Calculations on the As_Te defect (next to 3 W) in Te4TiW (#187) (1-in-16 replacement) with rev-vdW-DF2 yield a unit-cell edge length a of 3.616 angstrom, a lattice constant c of 13.68 angstrom, a mean dopant–neighbour distance over the 3 closest atoms of 2.558 angstrom and a relative change in volume per atom of -1.344 %.
With HSEsol, we obtain for Ge2HfN4O2Si (#1) a computed energy band gap of 4.20 eV.
With PW91, we obtain for Al2PSb (#115) an average volume per atom of 25.1 Å3/atom.
With DFT-PBE, we obtain for a (0001)-oriented Co2Fe3 surface (#166) (slab thickness = 4.1 Å) a largest atomic spin magnetic moment of 2.693 μ_B.
With DFT (LDA), we obtain for Al2N5Sc2Y (#71) a direction-averaged hole mass mh (harmonic mean) of 0.396 m0.
Calculations on a (001) film of ZrNi (about 8 Å thick, with Al for the outermost Ni) with DFT (LDA) yield a WF of 4.19 eV.
With PBE+D3(BJ), we obtain for a two-dimensional crystal of MoReSe4 (#8) (1L nanosheet) a cleavage energy of 0.59 J m⁻².
Calculations on the neutral O_i defect in gahnite (zinc aluminate) (28-atom supercell, elemental reference states) with MACE-MPA-0 (machine-learned potential) yield a formation energy of 2.77 eV.
With MACE-MPA-0 (machine-learned potential), we obtain for pretulite (scandium phosphate) a formation enthalpy of -3.07 eV atom⁻¹.
Calculations on the neutral Te_i defect in Se3TaTeW (#156) (24-atom simulation cell) with PBE+D3(BJ) yield a max. displacement of host atoms of 2.950 angstrom.
With HSE06@PBE, we obtain for a (110)-oriented MgTe2Zn surface (#26) (slab thickness = 7.8 Å) a valence band maximum below the vacuum level of 6.04 eV.
With DFT (LDA), we obtain for Al substituting for Sc in LuScO3 (P3m1) (1 in 6) a unit-cell edge length a of 3.407 angstrom, a lattice constant c of 5.564 angstrom, a mean dopant–neighbour distance over the 4 closest atoms of 1.790 angstrom and a relative change in volume per atom of -0.190 %.
With MACE-MPA-0 (machine-learned potential), we obtain for the (10-10) surface of HfTi2N3 (P-3m1) (5.3 Å film) a surface energy σ of 2.60 J m⁻².
With rVV10, we obtain for the neutral V_Cr defect in rhombohedral chromium(III) chloride (#148) (32-atom cell, Cr-rich growth conditions) a formation energy of 5.28 eV.
Calculations on Al3GaO6 (#8) with revPBE+D3 yield a formation enthalpy of -2.68 eV atom⁻¹.
With DFT-PBE, we obtain for the neutral V_K defect in AgAlF6KRb (#216) (40-atom supercell, elemental reference states) (remark: doubtful: it includes the strain energy of another functional's geometry) a formation energy of 4.45 eV.
Calculations on a (10-11)-oriented AgAl surface (#166) (slab thickness = 10.2 Å) with DFT-PBE (remark: doubtful) yield a density of states within about 0.2 eV of the Fermi energy of 0.291 states/eV per atom.
With DFT (LDA), we obtain for a (001)-oriented r-Al2Ti surface (slab thickness = 18.1 Å) a WF of 4.46 eV.
When GeSe2 (P21/c) is measured, the band gap is 2.74 eV (at an unstated temperature). With HSE06@PBE, we obtain for germanium diselenide (#43) a computed energy band gap of 2.30 eV.
With DFT-r2SCAN, we obtain for the Cd_In defect (site 2 of 3) in GaIn3Te4 (#156) (with 16.7% cadmium) (remark: doubtful) a net spin magnetisation per cell of 0.132 μ_B and a largest atomic spin magnetic moment of 0.020 μ_B.
With DFT-PBEsol, we obtain for the (100) surface of tetragonal WO3 (P4/ncc) (13.2 Å film) a valence band maximum below the vacuum level of 8.62 eV.
With DFT-PBEsol, we obtain for the neutral V_O defect (site 1 of 6) in Hf3O8Zr (#38) (24-atom simulation cell) a computed widest DOS gap near the Fermi level EF of 2.836 eV and a computed E_gap (HOMO-LUMO) of 1.169 eV.
In the lab, ZrO2 (monoclinic, P21/c) shows a mean surface energy of 1.9 J/m² (surface enthalpy, derived from calorimetric data). With DFT-PBE, we obtain for a (010)-oriented polar orthorhombic zirconia surface (slab thickness = 10.2 Å) a surface energy σ of 1.56 J m⁻².
Calculations on a (001)-oriented Al2CoPt surface (#4) (slab thickness = 4.7 Å) with DFT-PBEsol yield a computed energy band gap of 0.00 eV.